Computed values

At the r2SCAN+rVV10 level, Ca2C (Fm-3m) shows a ρ of 2.52 g/cm^3, an energy relative to the most stable decomposition products of 371 meV per atom and an energy of cohesion of 3.84 eV per atom.
According to DFT (r2SCAN), Ta$_{2}$MoBC (No. 63) has a ρ of 12.88 g/cm^3, an energy relative to the most stable decomposition products of 89 meV per atom, an energy of cohesion of 7.65 eV per atom and a DOS(E$_{F}$) of 0.37 per eV per atom.
According to DFT (r2SCAN), SrHg (No. 221) has an enthalpy of formation of -0.58 eV per atom.
At the r2SCAN+U level, Li$_{3}$Mn$_{2}$OsO$_{6}$ (No. 12) shows a ρ of 5.85 g/cm^3 and an energy relative to the most stable decomposition products of 83 meV per atom.
At the DFT (PBE) level, La$_{6}$Ge$_{3}$I$_{5}$ (No. 12) shows a V/N of 37.5 Å³/atom. As measured, it has a volume of 35.78 Å³/atom (diffraction).
At the DFT (r2SCAN) level, GeRuO$_{4}$ (No. 109) shows a ρ of 6.60 g/cm^3 and an energy of cohesion of 5.09 eV per atom.
According to r2SCAN+U+rVV10, Rb$_{2}$NiMnCl$_{6}$ (No. 123) has a pressure increase per kelvin at constant volume and 300 K from r2SCAN+U of 2.84 MPa/K.
At the DFT (r2SCAN) level, Cd$_{3}$(AsO$_{4}$)$_{2}$ (No. 12) shows a ρ of 5.57 g/cm^3 and an energy of cohesion of 3.81 eV per atom.
At the DD-r2SCANH with spin-orbit coupling level, BaSrPtH$_{6}$ (No. 20) shows an E$_{g}$^dir − E$_{g}$ (DD-r2SCANH) of 0.05 eV.
At the DFT (r2SCAN) level, K$_{3}$Sb$_{2}$(NO$_{3}$)$_{2}$F$_{7}$ (No. 12) shows an enthalpy of formation of -1.86 eV per atom.
At the DFT (r2SCAN) level, Rb2KInF6 (Cc) shows a ρ of 3.50 g/cm^3, an energy relative to the most stable decomposition products of 32 meV per atom and an energy of cohesion of 3.97 eV per atom.
At the DFT (r2SCAN) level, Mg2AlNbO6 (R32) shows a V/N of 10.2 Å³/atom.
At the DFT (r2SCAN) level, Li$_{2}$Ti$_{3}$O$_{6}$ (No. 12) (element: Li) shows an average binding energy of interstitial Li of 1.65 eV per atom, an average Li intercalation voltage of 1.65 V, a volumetric swelling on lithium uptake of -0.3 %, an energy of the Li-filled structure relative to competing phases of 26 meV per atom and a maximum strain on full Li insertion of 1.1 %.
According to DFT (PBE), YHfFe4 (F-43m) has a ρ of 8.99 g/cm^3, an energy relative to the most stable decomposition products of 30 meV per atom, an energy of cohesion of 5.22 eV per atom and a DOS(E$_{F}$) of 0.55 per eV per atom.
At the a learned potential, on a structure that the potential relaxed and DFT didn't level, NaCoGe2O6 (Pm) shows an equilibrium volume V$_{0}$ from ML force field relaxation only (no DFT relaxation) of 9.73 Å³/atom, an energy of formation ΔE$_{f}$ from a machine-learned interatomic potential at the geometry optimized with that potential rather than DFT of -1.772 eV per atom and a MLIP energy above competing phases (MLIP-relaxed structure, no DFT relaxation) of 101 meV per atom.
According to hybrid DFT (HSE06), LiTl(CO3)2 (R-3) has a theoretical E$_{g}$ of 3.44 eV.
According to r2SCAN+U+rVV10, Sr$_{2}$CoO$_{2}$Br$_{2}$ (No. 139) has a ρ of 5.22 g/cm^3 and an energy relative to the most stable decomposition products of -32 meV per atom.
At the DFT (PBE) level, CsCl-type GdCu shows a shear modulus of 32 GPa and a Young's modulus E of 83 GPa.
According to r2SCANh, K$_{3}$Na$_{2}$Lu$_{7}$O$_{13}$ (No. 31) has a V/N of 14.2 Å³/atom.
At the DFT (r2SCAN) level, Nb$_{3}$Mn$_{8}$Al$_{5}$ (No. 139) shows a ρ of 5.96 g/cm^3, an energy relative to the most stable decomposition products of 3 meV per atom, an energy of cohesion of 4.20 eV per atom and a DOS(E$_{F}$) of 0.50 per eV per atom.
At the HSE06+D3 level, GeH$_{3}$Cl (No. 36) shows a magnetization M of 0.00 μB/atom.
At the r2SCAN+D4 level, NH$_{3}$S$_{2}$O$_{2}$ (No. 8) shows a ρ of 2.01 g/cm^3 and an energy relative to the most stable decomposition products of 120 meV per atom.
According to DFT (r2SCAN), Ca$_{4}$AgZn$_{4}$ (No. 139) has a theoretical E$_{g}$ of 0.00 eV.
According to DFT (r2SCAN), Mn$_{2}$Ni$_{2}$Sb (No. 156) has a magnetization M of 1.80 μB/atom.